Calculated properties

Within DFT-r2SCAN, hexagonal Ru2Ti [P-6m2, No. 187] is found to have a (ρλ)_c of 17.07 10⁻¹⁶ Ω m².
Within SevenNet-l3i5+D3(BJ) (machine-learned potential), tetragonal ordered NaAl0.5Ga0.5Te2 [I-42m, No. 121] is found to have a bulk modulus of 28 GPa.
TaNb5Fe2 [I4/mmm] was studied in DFT-HSE06, where its computed E_g equals 0.00 eV.
Within DFT-r2SCAN, monoclinic ordered Sr0.25Ca0.75O2 [P2, No. 3] is found to have a volume of 13.2 Å3/atom.
monoclinic Hf2H4Se3S [Cm, No. 8] was studied in HSE06+D3(BJ) (remark: doubtful: the cell and its end members may not have kept one structure), where its formation energy referenced to the C2/m phases of HfH2Se2 and HfH2S2 equals 0.400 meV/atom.
Within PET-OMat-S+D3(BJ) (machine-learned potential), orthorhombic ordered In0.75Al0.25P0.5Sb0.5 [Pmm2, No. 25] is found to have a θ_D from elastic constants of 243.5 K.
tetragonal RuVNb [I4mm, No. 107] was studied in DFT (LDA), where its electronic DOS in a window of about ±0.2 eV centered on the Fermi energy equals 0.890 states/eV per atom and its average Fermi velocity equals 3.955 10⁵ m/s.
tetragonal ordered Hg0.2Zn0.8Te [I-4m2, No. 119] (under an applied pressure of 6 GPa) was studied in DFT-HSE06, where its a-axis lattice constant equals 4.247 Å, its lattice constant c equals 30.21 Å, its density ρ equals 6.704 g cm⁻³, its average nearest-neighbour interatomic distance equals 2.591 Å, its shortest Hg–X distance (X in the first shell) equals 2.727 Å and its first-shell Hg bond distance (max.) equals 2.727 Å.
TiCrN2 [P4/mmm] was studied in WC, where its net magnetization equals 0.62 μ_B/atom.
Within DFT-PBEsol, tetragonal ordered Zn0.5Cd0.5SnSb2 [I-4, No. 82] is found to have a volume of 32.6 Å3/atom.
Within HISS, orthorhombic AlAgSTe [I212121, No. 24] (keeping the AgGaSTe lattice) is found to have a computed E_g of 2.30 eV.
Within DFT-PBEsol, rhombohedral InLu2Se [R-3m, No. 166] is found to have a direction-averaged ρλ of 18.31 10⁻¹⁶ Ω m², a basal-plane ρλ of 17.45 10⁻¹⁶ Ω m², a (ρλ)_c of 20.30 10⁻¹⁶ Ω m², a Voigt-Reuss-Hill Poisson ratio ν_VRH of 0.289, a polycrystalline longitudinal sound velocity of 3.597 km s⁻¹ and a polycrystalline transverse sound velocity of 1.960 km s⁻¹.
orthorhombic SnHfO4 [Cmmm, No. 65] was studied in DFT-r2SCAN, where its lowest q = 0 optical phonon frequency ν_opt (minus sign if imaginary) equals 121.2 cm-1, its orientation-averaged phonon thermal conductivity at room temperature equals 32.74 W/(m K) and its mean κ_lat of the monoisotopic crystal at room temperature equals 33.35 W/(m K).
orthorhombic YBO2S [Cmc21, No. 36] was studied in SevenNet-l3i5 (machine-learned potential), where its heat of formation equals -2.54 eV/atom.
trigonal MoSiGe [P3212, No. 153] (under an applied pressure of 3 GPa) was studied in HISS, where its volume equals 13.6 Å3/atom.
Within DFT-r2SCAN, β1-Cu3Al [Fm-3m] (+2% uniaxial strain along [001], other dimensions held) is found to have an average nearest-neighbour interatomic distance of 2.521 Å, a shortest Cu–X distance (X in the first shell) of 2.521 Å and a first-shell Cu bond distance (max.) of 2.521 Å.
Ga5N3P2 [R-3m] was studied in DFT-PBEsol, where its bulk modulus equals 144 GPa.
tetragonal ordered In0.4Ga0.4Al0.2Sb [I-4m2, No. 119] was studied in DFT-r2SCAN, where its conduction-band effective mass equals 0.03 mₑ.
NiSc2SiO6 [R-3] was studied in TASK, where its net magnetization equals 0.20 μ_B/atom.
Within DFT-HSE06, Rb2Li4PSb [Pmm2] is found to have a volume of 26.4 Å3/atom.
CdCN2 [I-42d] (+0.75% biaxial strain in the (100) plane) was studied in DFT-PBEsol, where its volume equals 16.6 Å3/atom. In the lab, unstrained CdCN2 (R-3m) shows a volume of 13.10 Å³/atom (diffraction).
Within DFT-PBEsol, monoclinic ordered Sn0.375Si0.125Ge0.5 [Cm, No. 8] is found to have an electronic DOS in a window of about ±0.2 eV centered on the Fermi energy of 0.117 states/eV per atom.
Within DFT-r2SCAN, tetragonal Ir2FeCr5N2 [I4/mmm, No. 139] (remark: doubtful: the cells may be in different spin or electronic states, so their differences needn't come from the stated change) is found to have a highest phonon frequency at q = 0 for the cell used in the calculation of 626.0 cm-1.
tetragonal Ga2PN [P4/mmm, No. 123] ((001) in-plane biaxial strain of -2.4%) was studied in DFT-HSE06, where its volume equals 12.8 Å3/atom.
tetragonal CuAl3Co6W2 [I4mm, No. 107] was studied in PET-OMat-S (machine-learned potential), where its Voigt–Reuss–Hill shear modulus equals 106.9 GPa, its E_Hill equals 272.6 GPa, its highest phonon frequency at q = 0 for the cell used in the calculation equals 405.1 cm-1, its formation energy referenced to the P4/mmm phases of WCo3Al2 and WCo3Cu2 equals -1.386 meV/atom, its Voigt-Reuss-Hill Poisson ratio ν_VRH equals 0.275 and its polycrystalline longitudinal sound velocity equals 5.882 km s⁻¹.
Within r²SCAN+rVV10, monoclinic CrMnTaS6 [Cm, No. 8] is found to have a net magnetization of 0.67 μ_B/atom.
tetragonal ScCaSb [I4/mmm, No. 139] was studied in MS-PBEl, where its volume equals 28.3 Å3/atom.
Within HISS+SOC, tetragonal TaHf2C2N [I4mm, No. 107] is found to have an electronic DOS in a window of about ±0.2 eV centered on the Fermi energy of 0.207 states/eV per atom.
Within DFT-HSE06, Ca3CoC4 [C2/m] (-0.5% biaxial strain in the (100) plane) is found to have a volume of 15.3 Å3/atom.
orthorhombic ScLuS2BrCl [Pmm2, No. 25] was studied in HSE06+D3, where its computed E_g (direct) equals 3.412 eV.
monoclinic ordered Al0.75Ga0.25Te0.25Se0.5S0.25 [Pm, No. 6] was studied in rVV10, where its volume equals 26.6 Å3/atom.
Within DFT-r2SCAN, monoclinic ordered Sr0.2Ca0.8O [C2/m, No. 12] ((001) in-plane biaxial strain of +1.6%) is found to have a static dielectric constant ε_0 of 16.9.